Q: What does r2SCAN give for the (11-20) surface of In2GaAl2As5 in R3m (4.1 Å film)?
A: The calculated lowest direct bandgap is 2.193 eV.

Task: estimate the HSE06@PBE result for the (010) surface of CaPbF4 in P21/m (5.6 Å film).
Answer: calculated lowest direct bandgap 6.063 eV

Q: What does HSE06@PBE give for a 2D slab of rhombohedral InGaS$_2$ in R3m (layer count 3)?
A: The calculated lowest direct bandgap is 1.959 eV.

Task: estimate the PBE result for a (10-10) slab of w-boron nitride in P6$_3$mc (film 6.6 angstroms in thickness).
Answer: calculated lowest direct bandgap 4.580 eV
Experimentally, BN (hexagonal (layered), P63/mmc) has a smallest direct gap of 6.42 eV (film, 300 K, photocurrent excitation spectroscopy).

Q: What does HSE03 give for a (10-10) slab of rhombohedral CdMgO$_2$ in R-3m (film 5.4 angstroms in thickness)?
A: The calculated lowest direct bandgap is 1.342 eV.

Q: What does PBE give for orthorhombic YSc$_2$N$_3$ in Immm (remark: doubtful: the gap is so narrow that the bands may be crossed or inverted)?
A: The calculated lowest direct bandgap is 0.578 eV.

Task: estimate the PBEsol result for a (0001) slab of rhombohedral InGaO$_3$ in R-3 (film 4.8 angstroms in thickness).
Answer: calculated lowest direct bandgap 1.300 eV
In experiments on bulk InGaO3 (β-Ga2O3 type, C2/m), the band gap is 3.3 eV (approximate).

Q: What does GLLB-SC give for Zr2SnPtS8 in C2/m?
A: The calculated lowest direct bandgap is 1.517 eV.

Q: What does PBE+D3(BJ) give for a 2D slab of hexagonal Cu$_2$Bi$_2$Al$_2$S$_3$Cl$_8$ in P6$_3$/m (layer count 2)?
A: The calculated lowest direct bandgap is 1.271 eV.

Q: What does PBE+D3 give for monoclinic MgSn$_2$O$_3$ in C2/m?
A: The calculated lowest direct bandgap is 1.085 eV.

Q: What does PBE0+D3(BJ)-ATM give for a (110) film of CsCl (about 14 Å thick, with F for the outermost Cl)?
A: The calculated lowest direct bandgap is 5.241 eV.

Q: What does PBEsol+D3(BJ) give for a (0 0 1) slab of cubic lithium hydride in Fm-3m (film 10.1 angstroms in thickness)?
A: The calculated lowest direct bandgap is 2.486 eV.